Calculated properties

We ran r²SCAN+rVV10 on Ta7S12 (C2/m) (remark: the magnetic order is undecided) and found that its largest atomic moment is 0.44 μB, its magnetisation is 0.02 T, its size of the spin polarisation at Fermi level is 37 % and its lead of parallel spins over the best other order is -1 meV per magnetic atom.

We ran r²SCAN+rVV10 on Ta3MoS8 (No. 160) (remark: the magnetic order is undecided) and found that its largest atomic moment is 0.21 μB, its magnetisation is 0.00 T and its size of the spin polarisation at Fermi level is 0.00 %.

We ran r²SCAN on Mo7Cr (No. 166) and found that its largest atomic moment is 1.88 μB, its magnetisation is 0.00 T, its size of the spin polarisation at Fermi level is 0.00 % and its lead of parallel spins over the best other order is -92 meV per magnetic atom.

We ran r²SCANh on BiIrO4 (P21/c) and found that its largest atomic moment is 0.67 μB and its magnetisation is 0.00 T.

We ran r²SCAN on Y2CuO4 (Cmce) and found that its largest atomic moment is 0.50 μB and its magnetisation is 0.00 T.

We ran r²SCAN on Mn2FeGe3 (Cmmm) and found that its largest atomic moment is 2.44 μB, its magnetisation is 0.81 T, its size of the spin polarisation at Fermi level is 6 % and its lead of parallel spins over the best other order is 8 meV per magnetic atom.

When Ca16Cr15AsO48 (No. 2) is calculated with r²SCAN+U (remark: the magnetic order is undecided), the largest atomic moment is 2.13 μB and the magnetisation is 0.01 T.

When NaIrO3 (No. 63) is calculated with r²SCAN+rVV10 (remark: the magnetic order is undecided), the largest atomic moment is 0.06 μB, the magnetisation is 0.03 T, the size of the spin polarisation at Fermi level is 7 % and the lead of parallel spins over the best other order is 0.0 meV per magnetic atom.

We ran r²SCAN on Fe2Co3Si (P-3m1) and found that its largest atomic moment is 3.11 μB, its magnetisation is 1.90 T, its size of the spin polarisation at Fermi level is 34 % and its lead of parallel spins over the best other order is 108 meV per magnetic atom.

We ran r²SCAN+U on ScMo2O6 (P21) and found that its largest atomic moment is 1.05 μB and its magnetisation is 0.00 T.

We ran r²SCAN on MgFeIr (No. 63) and found that its largest atomic moment is 2.92 μB, its magnetisation is 0.00 T, its size of the spin polarisation at Fermi level is 0.00 % and its lead of parallel spins over the best other order is -101 meV per magnetic atom.

When MnB (Cmcm) is calculated with r²SCAN, the largest atomic moment is 2.16 μB, the magnetisation is 1.46 T, the size of the spin polarisation at Fermi level is 8 % and the lead of parallel spins over the best other order is 5 meV per magnetic atom. Measurements on it find a saturation moment per atom of 0.77 μB (10 K, vibrating-sample magnetometry).